Computed values

1. wolfram: DFT (PBE) density of states within about 0.2 eV of the Fermi energy 0.451 states/eV per atom, mean magnitude of the group velocity on the Fermi surface 7.950 10⁵ m/s, Voigt–Reuss–Hill shear modulus 148.7 GPa, Young's modulus E in the Hill approximation 383.8 GPa, C11 512.0 GPa, C12 201.3 GPa; vs experimental value: shear modulus = 157 GPa (polycrystal, 298 K, typical value, isotropic), Young's modulus = 400 GPa (wire), C11 = 515 GPa (single crystal), C12 = 203 GPa (cubic, single crystal, 298 K)
2. delta-titanium(II) hydride [Fm-3m]: DFT (PBEsol) (remark: without LO-TO splitting) highest phonon wavenumber at q = 0 (without LO–TO splitting) 1313 1/cm
3. CoFe intermetallic [Imma]: DFT (PBE) (remark: doubtful: it includes the strain energy of another functional's geometry) energy relative to the ordered R-3m structure -0.145 meV atom⁻¹
4. ordered TiSi0.5Ge0.5 [C2/m]: PET-MAD-S 1.6 (machine-learned potential) (remark: without LO-TO splitting) highest phonon wavenumber at q = 0 (without LO–TO splitting) 348 1/cm
5. ordered In0.75Ga0.25Sb [P3m1]: DFT (PBEsol) density ρ 5.649 g/cc, mean nearest-neighbour distance 2.757 Å, a-axis lattice constant 4.527 Å, c lattice constant 14.93 Å, average distance from the Sb site to its 4 nearest neighbors 2.782 Å
6. CdZnSn4O10 [Amm2], +1% biaxial strain in the (010) plane: HSE06@PBE theoretical band-gap energy 2.34 eV
7. titanium tin niobium sulfide TiSnNbS6 [P3m1], +2% [11-20] uniaxial strain: DFT-LDA density of states within about 0.2 eV of the Fermi energy 0.317 states/eV per atom
8. Gd3Rh2Ga2 intermetallic [Pbcm]: PBE+U maximum spin magnetic moment on a single atom 6.950 μB
9. Ir2GeSi [Pmn21], -3% uniaxial strain along [100]: PET-OMAD-S (machine-learned potential) mean atomic volume 14.6 A^3/atom
10. 3C-carborundum [F-43m], ε = +2% along [001], all other strain components zero: DFT (PBE) (remark: without LO-TO splitting) highest phonon wavenumber at q = 0 (without LO–TO splitting) 759 1/cm; vs experimental value: unstrained SiC (3C (zinc blende), F-43m): highest zone-centre phonon = 797.5 cm⁻¹ (292 K, FTIR reflectance)
11. ordered Ba0.5Sr0.5MnO3 [P-6m2], magnetic moments reversed on every other (0001) plane: DFT (r2SCAN) density ρ 5.445 g/cc, mean nearest-neighbour distance 2.063 Å
12. Al5C3N [P6_3/mmc], +1% [0001] uniaxial strain: PET-MAD-S 1.6 (machine-learned potential) E_strain 0.988 meV atom⁻¹, axial stress under uniaxial loading (tensile positive) 2.873 GPa
13. AgSbOTe [P3m1]: DFT (PBEsol) enthalpy of formation -0.15 eV/atom
14. orthorhombic strontium tin oxide [Pnma], -1% [010] uniaxial strain: rigid-ion Morse (force field) E_strain 0.882 meV atom⁻¹, axial stress under uniaxial loading (tensile positive) -2.131 GPa
15. SnGeGaSb3Te8 [Pm], -1.2% [010] uniaxial strain: PBE+D3(BJ) theoretical band-gap energy 0.00 eV
16. 4H-zinc(II) sulfide, -3% biaxial strain parallel to (0001): PET-MAD-S 1.6+D3(BJ) (machine-learned potential) mean atomic volume 18.5 A^3/atom; vs experimental value: unstrained ZnS (4-layer polytype, P63mc): volume = 19.81 Å³/atom (diffraction)